Calculated properties

| Crystal | Space group | System | Functional | Remark | Result | lab value |
|---|---|---|---|---|---|---|
| MnP-type PtGe | Pnma | +1.5% biaxial strain in the (001) plane | PBE | - | electronic density of states near the Fermi level (within about 0.2 eV) 0.242 states/eV per atom | - |
| HfSn2SiO8 | Cmm2 | -2.25% uniaxial strain along [010], other dimensions held | r2SCAN+rVV10 | - | calculated energy gap 2.74 eV | - |
| Co₄ScSi | P-6m2 | -1.2% biaxial strain in the (0001) plane | PET-OMat-S (machine-learned potential) | - | total energy per atom referenced to zero strain 2.972 meV atom⁻¹; mean in-plane stress σ∥ (positive = tensile) -3.184 GPa | - |
| SnCu₂Ag | P-6m2 | -1.6% biaxial strain in the (0001) plane | r²SCAN | - | a-axis length 4.051 angstrom; cell parameter along the c axis 4.912 angstrom; theoretical density 8.410 g/cc; mean nearest-neighbour distance 2.546 angstrom; shortest center-to-vertex distance in the Cu coordination polyhedron 2.450 angstrom; longest Cu bond length in the first coordination shell 2.643 angstrom | - |
| InSc₂N₃ | P-3m1 | - | PBE | - | C33 366.2 GPa; C44 91.28 GPa; Hill-averaged Poisson ratio 0.246; aggregate compressional wave velocity VP 7.714 km s⁻¹; polycrystalline transverse sound velocity 4.479 km s⁻¹; Debye temperature from elastic constants 646.8 K | - |
| MoC | Fm-3m | on the lattice of VC | LDA | - | electronic density of states near the Fermi level (within about 0.2 eV) 0.524 states/eV per atom | - |
| Al6P5As | R3 | - | GFN1-xTB (tight binding) | - | lowest zone-centre optic mode frequency (negative when imaginary) 83.66 cm-1 | - |
| W3ReO12 | Amm2 | - | PET-OMAD-S (machine-learned potential) | without LO-TO splitting | ω_max(Γ) 1005 cm-1 | - |
| Si₂P₂O | I4/mmm | - | PBE | - | mean atomic volume 19.4 Å³/atom | - |
| GeZrO₄ | P-4m2 | - | MACE-MPA-0 (machine-learned potential) | - | lowest zone-centre optic mode frequency (negative when imaginary) -69.03 cm-1 | - |
| WMoS4 | - | sheet | HSE06@PBE | - | calculated energy gap 2.28 eV | - |
| BiNbLi₂O₆ | R3 | - | PBEsol | - | harmonic average of the effective mass of holes over crystal directions 2.101 m₀ | - |
| ZnGeN₂ | P3m1 | - | PET-OMat-S (machine-learned potential) | - | mean atomic volume 12.0 Å³/atom | ZnGeN2 (Pna21): volume 11.40 Å³/atom (diffraction) |
| ordered WS₀.₂₅Se₁.₇₅ | P3m1 | +0.8% biaxial strain in the (0001) plane | rev-vdW-DF2 | - | harmonic average of the effective mass of holes over crystal directions 1.020 m₀; total energy per atom referenced to zero strain 1.757 meV atom⁻¹; mean in-plane stress σ∥ (positive = tensile) 1.801 GPa | - |
| Pt₂Ir | Immm | +2% biaxial strain in the (001) plane | LDA | - | average Fermi velocity 3.475 10⁵ m/s | - |
| ordered PbS₀.₅Se₀.₅ | R-3m | - | PBEsol | - | calculated direct band gap 0.184 eV | PbS0.5Se0.5 (alloy, Fm-3m): band gap 0.33 eV (300 K) |
| RuMo₂N₃ | Cmc2₁ | - | r²SCAN | - | E_form -0.20 eV per atom | - |
| Sn₂ZnCaO₆ | R3 | - | PBE | - | harmonic average of the effective mass of holes over crystal directions 2.286 m₀ | - |
| B2 CoAl | Pm-3m | +1% biaxial strain in the (001) plane | WC | - | electronic density of states near the Fermi level (within about 0.2 eV) 0.450 states/eV per atom; average Fermi velocity 2.773 10⁵ m/s | - |
| SnSi₃C₂Ge₂ | Cmm2 | at 2.5 GPa | PBEsol | - | electronic density of states near the Fermi level (within about 0.2 eV) 0.210 states/eV per atom | - |
| Sb2Sc5N7 | I-4m2 | - | PW91 | - | E_form -1.08 eV per atom | - |
| Ni₆Pt₃Fe₂Mn | Pmm2 | +3.6% biaxial strain in the (100) plane, other dimensions held | AM05 | - | total magnetic moment per atom 1.20 Bohr magnetons per atom | - |
| CsGeI₂Br | Pmmm | +2% biaxial strain in the (001) plane, other dimensions held | r²SCAN | without LO-TO splitting | ω_max(Γ) 132 cm-1 | - |
| VO2 | I4/mmm | - | PBE | - | C13 77.19 GPa; C33 124.0 GPa; C44 15.49 GPa; largest local magnetic moment (spin contribution) 0.742 μB; Hill-averaged Poisson ratio 0.436 | - |